Calculated properties

Formula & Symmetry & Case & expt. & Functional & Remark & Result \\
\hline
rhombohedral Au8Al3 & R-3c & point defect Pb_Al (site 3 of 3), 1 out of 12 & - & DFT (PBEsol) & - & electronic density of states near the Fermi level (within about 0.4 eV) 0.211 states/eV per atom \\
tetragonal HfSe & I4_1md & point defect P_Se, 1 out of 18 & - & r2SCAN meta-GGA & - & substitution energy -0.3 eV \\
orthorhombic Ag2SnSeTe2 & Cmc2_1 & - & - & DFT (PBEsol) & - & E_f -0.1 eV atom⁻¹ \\
cubic YNp3H8 & Pm-3m & - & - & r2SCAN+SOC & doubtful: it includes the strain energy of another functional's geometry & excess enthalpy over a mechanical mixture of Fm-3m NpH2 and Fm-3m YH2 -13.73 meV atom⁻¹ \\
orthorhombic Cs2AgNbS4 & Fddd & - & - & HISS+SOC & - & calculated minimum vertical band gap 3.683 eV \\
monoclinic Ta7WC4 & Pm & vanadium incorporated on the Ta sublattice (site 5 of 7), 1 out of 14 & - & DFT (PBEsol) & - & substitution energy 0.4 eV \\
tetragonal Mg4Au5Al & P4/mmm & (110)-oriented surface, 9.2-Å-thick slab & - & HSE06 hybrid DFT & - & electronic density of states near the Fermi level (within about 0.2 eV) 0.279 states/eV per atom \\
tetragonal La5GaSe4 & I4/m & (100)-oriented surface, 9.6-Å-thick slab & - & DFT (PBEsol) & - & work function 2.7 eV \\
rhombohedral lanthanum iron oxide & - & - & LaFeO3 (orthorhombic perovskite, Pnma): ordered moment = 4.6 μB (for Fe) & DFT (PBEsol) & - & electronic density of states near the Fermi level (within about 0.4 eV) 0.567 states/eV per atom; spin polarization around the Fermi energy -62.88 %; maximum local spin moment 2.551 Bohr magnetons \\
hexagonal tantalum(IV) carbide & P6_3/mmc & point defect Mo_Ta, 1 out of 18 & - & DFT (PBEsol) & - & substitution energy 0.7 eV \\
Cu2ZnSnS4 & Pmc21 & - & Cu2ZnSnS4 (I-4): volume = 20.02 Å³/atom (293 K, diffraction) & r2SCAN meta-GGA & - & V/N 20 Å³/atom \\
CaMgGa2 & Fm-3m & In substituting for Mg, 1 in 8 & - & HSE06 hybrid DFT & doubtful: it includes the strain energy of another functional's geometry & substitution energy 0.4 eV \\
rhombohedral Pt6Ga8Ge & R-3 & point defect Fe_Pt, 1 out of 12 & - & r2SCAN meta-GGA & - & substitution energy 1.7 eV \\
tetragonal Ti2FeIr & P4/mmm & (110)-oriented surface, 4.2-Å-thick slab & - & r2SCAN meta-GGA & doubtful & γ_surf 2.2 J/m^2 \\
L10 FeNi & - & (110)-oriented surface, 5.2-Å-thick slab & - & EAM (force field) & - & γ_surf 1.7 J/m^2 \\
hexagonal Y10In3Te3 & P-62m & point defect Se_Te, 1 out of 6 & - & MACE-MPA-0 (machine-learned potential) & - & substitution energy -0.2 eV \\